First-principles data

With r2SCAN+D3(BJ), we obtain for a sheet of ordered GaSe0.5S0.5 [P63mc, no. 186] (number of layers: 1) a computed direct gap E_g,dir of 2.883 eV.
With HSE06@PBE, we obtain for a (0 1 0)-oriented surface of KSb2 [C2/m, no. 12] (8.4-Å-thick slab) a computed direct gap E_g,dir of 0.692 eV.
Calculations on fluorite CdF2 [Fm-3m, no. 225] with PBE0@PBE yield a computed direct gap E_g,dir of 6.302 eV. As measured, it has a smallest direct gap of 8.7 eV.
Calculations on the (0001) surface of Y2O3 [R-3c] (5.1 Å film) with optB86b-vdW yield a computed direct gap E_g,dir of 2.124 eV. As measured, bulk Y2O3 (Ia-3) has a band gap of 5.6 eV (approximate).
With HSE06, we obtain for a (1 1 0)-oriented surface of SiCO4 [C2221, no. 20] (9.0-Å-thick slab) a computed direct gap E_g,dir of 6.761 eV.
With HSE06@PBE, we obtain for the (100) surface of stishovite (SiO2) [P42/mnm] (18.9 Å film) a computed direct gap E_g,dir of 6.671 eV. Measurements on bulk SiO2 (P42/mnm) find an optical gap of 8.75 eV (single crystal, 290 K, optical absorption threshold).
With PBE, we obtain for a (010) film of ScIn2AlN4 (about 8 Å thick (on the ordered crystal's own axes), with P for the outermost N) a computed direct gap E_g,dir of 1.232 eV.
With LDA, we obtain for a (0 1 0)-oriented surface of ordered AlP0.25As0.25Sb0.5 [Cm, no. 8] (6.2-Å-thick slab) (remark: doubtful: the gap is so narrow that the bands may be crossed or inverted) a computed direct gap E_g,dir of 0.138 eV.
With PBEsol+D3, we obtain for β-InSe [P63/mmc] a computed direct gap E_g,dir of 0.292 eV. In the lab, InSe (P63/mmc) shows a band gap of 1.34 eV (single crystal, 17 K, optical absorption edge).
Calculations on the (101) surface of Bi2O2Se [I4/mmm] (3.7 Å film) with HSE06@PBE yield a computed direct gap E_g,dir of 2.651 eV.
Calculations on a (001) film of LiBr (thickness ~14 Å, Cu replacing the outermost Li atoms) with PBEsol yield a computed direct gap E_g,dir of 1.689 eV.
Calculations on the (100) surface of YSc2InN4 [I-4m2] (11.6 Å film) with PBEsol yield a computed direct gap E_g,dir of 0.978 eV.
Calculations on a (1 0 0)-oriented surface of Ruddlesden–Popper TiLaLiO4 (3.8-Å-thick slab) with HSE06+D3(BJ)-ATM yield a computed direct gap E_g,dir of 4.961 eV.
Calculations on Sn3Cd2O8 [C2/m, no. 12] with PBEsol yield a computed direct gap E_g,dir of 1.211 eV.
Calculations on Ga4InAlAs6 [Cm, no. 8] with LDA yield a computed direct gap E_g,dir of 0.448 eV.
With PW91, we obtain for ordered In0.5Al0.5Sb [R3m, no. 160] a computed direct gap E_g,dir of 0.418 eV.
Calculations on a (0 0 1)-oriented surface of LiF (13.7-Å-thick slab) with HSE06+D3(BJ) yield a computed direct gap E_g,dir of 8.573 eV. Measurements on bulk LiF (Fm-3m) find a band gap of 13.6 eV (direct, at zone centre).
Calculations on the (100) surface of Zn2SeTe [Pmn21] (8.3 Å film) with HSE06@PBE yield a computed direct gap E_g,dir of 2.999 eV. In experiments on bulk ZnSe0.5Te0.5 (alloy, F-43m), the band gap is 2.3 eV.
Calculations on the (100) surface of In4GaP5 [Imm2] (4.1 Å film) with PBE yield a computed direct gap E_g,dir of 1.818 eV. Experimentally, bulk Ga0.2In0.8P (alloy, F-43m) has a band gap of 1.54 eV (single crystal, 300 K, direct, absorption).
With PBE+D3(BJ), we obtain for a sheet of Sb2Te3 [Pnma, no. 62] (2L) a computed direct gap E_g,dir of 0.669 eV.
With PBE+D3(BJ), we obtain for a sheet of ordered GaTe0.5Se0.5 [P-3m1, no. 164] (number of layers: 1) a computed direct gap E_g,dir of 1.233 eV. As measured, GaTe0.5Se0.5 (alloy, monoclinic, C2/m) has a band gap of 1.8 eV (nanostructure, photoluminescence).
Calculations on a (1 1 0)-oriented surface of rock salt CaTe (6.7-Å-thick slab) with LDA yield a computed direct gap E_g,dir of 0.849 eV.
With HSE06@PBE, we obtain for PtSnSe4 [P21/m, no. 11] (remark: doubtful: the step to a band edge, which was taken from another method's bands, may not hold here) a computed direct gap E_g,dir of 0.227 eV.
With PBE+D3, we obtain for Al2InN3 [P3m1, no. 156] a computed direct gap E_g,dir of 1.246 eV.
With HSE06@PBE, we obtain for AgP2BiSe6 [R-3, no. 148] a computed direct gap E_g,dir of 2.008 eV. As measured, it has a smallest direct gap of 1.67 eV (20 K, micro-thermoreflectance).
Calculations on a (11-20)-oriented surface of In2CS [R3m, no. 160] (9.6-Å-thick slab) with WC yield a computed direct gap E_g,dir of 0.222 eV.
With r2SCAN, we obtain for a (110) film of KF (thickness ~11 Å, Ag replacing the outermost K atoms) a computed direct gap E_g,dir of 2.942 eV.
With HSE06@PBE, we obtain for a (0 1 0)-oriented surface of ordered Ge0.5Si0.5O2 [P21212, no. 18] (7.0-Å-thick slab) a computed direct gap E_g,dir of 4.548 eV.
With vdW-DF-cx, we obtain for the (11-20) surface of PbCdSSe [R3m] (6.1 Å film) a computed direct gap E_g,dir of 2.147 eV.
With HSE06@PBE, we obtain for a (1 1 1)-oriented surface of antifluorite Li2Te [Fm-3m, no. 225] (14.9-Å-thick slab) a computed direct gap E_g,dir of 3.767 eV.
Calculations on the (100) surface of rutile TiO2 [P42/mnm] (7.0 Å film) with PBE yield a computed direct gap E_g,dir of 2.041 eV. In the lab, bulk TiO2 (rutile, P42/mnm) shows a smallest direct gap of 3.2 eV.
With PBE0@PBE, we obtain for TaAlO4 [C2/m, no. 12] a computed direct gap E_g,dir of 7.008 eV.